Simulation summary

At the DFT (r2SCAN) level, a (100) slab of In2AuBaGe (No. 107) (9.3 Å film) shows a work function of 3.65 eV.
At the DFT (r2SCAN) level, a (001) slab of Ir2Y5 (No. 15) (3.5 Å film) shows a work function of 2.68 eV.
At the DFT (PBEsol) level, a thin (0001)-oriented layer of Co9Nb2Ta (about 12 Å thick (on the ordered crystal's own axes)) shows a work function of 4.88 eV.
At the hybrid DFT (HSE06) level, a (11-20) slab of CuBa (No. 166) (6.6 Å film) shows a work function of 2.48 eV. Measurements on CuBa (P63/mmc) find a work function of 2.5 eV.
According to DFT (r2SCAN), a (001) slab of Al4Cr (No. 87) (10.3 Å film) (remark: doubtful) has a work function of 4.40 eV.
At the DFT (PBEsol) level, a (010) slab of Ni5Ge (No. 65) (5.2 Å film) shows a work function of 5.07 eV.
According to r²SCAN+SOC, a (100) slab of BiSn2Ga2 (No. 127) (8.6 Å film) has a work function of 4.23 eV.
At the DFT (r2SCAN) level, a (010) slab of Al6Cu5Rh (No. 65) (12.6 Å film) shows a work function of 4.71 eV.
At the HSE03 level, a (10-10) slab of Cu2Pd6Ge (No. 189) (12.5 Å film) shows a work function of 4.62 eV.
At the hybrid DFT (HSE06) level, the (110) surface of TaAl (I41/amd) (11.1 Å film) shows a work function of 4.04 eV.
At the r²SCAN+rVV10 level, a (10-10) slab of CuMgP (No. 186) (13.7 Å film) shows a work function of 4.62 eV.
According to DFT-LDA, a (101) slab of delta′-Ti2N (14.9 Å film) has a work function of 2.70 eV.
At the vdW-DF3-opt2 level, a (110) slab of BiSnAu (No. 216) (12.1 Å film) shows a work function of 4.40 eV.
According to DFT (r2SCAN), a (110) slab of Al2PdPt2Zr3Mg (No. 38) (6.9 Å film) has a work function of 3.61 eV.
According to DFT (PBEsol), a (11-20) slab of AlZn2PtY4 (No. 166) (7.5 Å film) has a work function of 3.64 eV.
According to SOGGA, a (001) slab of In6TiSc5 (No. 71) (6.6 Å film) has a work function of 3.74 eV.